First-principles data

crystal & symmetry & system & lab value & theory & remark & highest Γ-point phonon frequency [cm-1] \\
\hline
Ba5In & P4/mmm & - & - & HSE12 & without LO-TO splitting & 80 \\
LuInSe$_{2}$ & Amm2, no. 38 & - & - & r²SCAN & without LO-TO splitting & 213 \\
wolframite indium orthotantalate & - & - & highest zone-centre phonon 829 cm⁻¹ (powder, Raman scattering) & r²SCAN & without LO-TO splitting & 820 \\
Ba$_{2}$H$_{2}$O$_{2}$ClBr & P3m1, no. 156 & using the Sr$_{2}$H$_{2}$O$_{2}$ClBr cell parameters & - & r²SCAN & without LO-TO splitting & 3801 \\
Sc2MnNbO7 & Cm & - & - & r²SCAN & without LO-TO splitting & 914 \\
PbHg$_{3}$Se$_{2}$Te$_{2}$ & Cm, no. 8 & - & - & r²SCAN & without LO-TO splitting & 171 \\
Na$_{2}$ScO$_{6}$Br & R-3, no. 148 & using the Na$_{2}$ScO$_{6}$I cell parameters & - & MACE-MPA-0 (machine-learned potential) & without LO-TO splitting & 624 \\
BaTiN2 & P4/nmm & - & - & PET-OMAD-S (machine-learned potential) & without LO-TO splitting & 762 \\
In$_{2}$B$_{2}$P$_{3}$As & P-4m2, no. 115 & - & - & PET-OMAD-S (machine-learned potential) & without LO-TO splitting & 661 \\
GeInSbSe & P3m1 & - & - & SevenNet-0+D3(BJ) (machine-learned potential) & without LO-TO splitting & 237 \\
Sc$_{2}$RuIn & P4/mmm, no. 123 & at a pressure of 1.5 GPa & - & r²SCAN & without LO-TO splitting & 303 \\
In$_{4}$AsSb$_{3}$ & Pmm2, no. 25 & - & - & LDA & without LO-TO splitting & 210 \\
RhO$_{2}$F$_{6}$ & P-1, no. 2 & at a pressure of 2 GPa & - & rVV10 & without LO-TO splitting & 1576 \\
TiN & P-62m & - & - & GFN1-xTB (tight binding) & without LO-TO splitting & 538 \\
PdTeSe$_{4}$ & C2/m, no. 12 & - & - & r2SCAN+rVV10 & without LO-TO splitting & 235 \\
KMnTe2 & I-4m2 & - & - & PBEsol & without LO-TO splitting & 209 \\
Al$_{2}$BPAs$_{2}$ & P3m1, no. 156 & at a pressure of 9 GPa & - & PBEsol & without LO-TO splitting & 679 \\
Rb$_{2}$AuCuTe$_{2}$ & C2/m, no. 12 & - & - & HSE06 & without LO-TO splitting & 260 \\
K$_{2}$CdGeS$_{4}$ & C2, no. 5 & - & - & HSE06 & without LO-TO splitting & 392 \\
Au2SiS3 & Cmc21 & - & - & r²SCAN & without LO-TO splitting & 540 \\
rock-salt zirconium monocarbide & - & - & zone-centre TO phonon 13 THz (zone-centre optical mode, TO and LO not distinguished) & PBEsol & without LO-TO splitting & 444 \\
TiTe2 & P63/mmc & - & - & r2SCAN+rVV10 & without LO-TO splitting & 279 \\
Ti$_{2}$InC MAX phase & - & - & - & PBEsol & without LO-TO splitting & 650 \\
τ-manganese aluminum & - & under uniaxial strain of +1% in the [100] direction & - & HISS & doubtful; without LO-TO splitting & 268 \\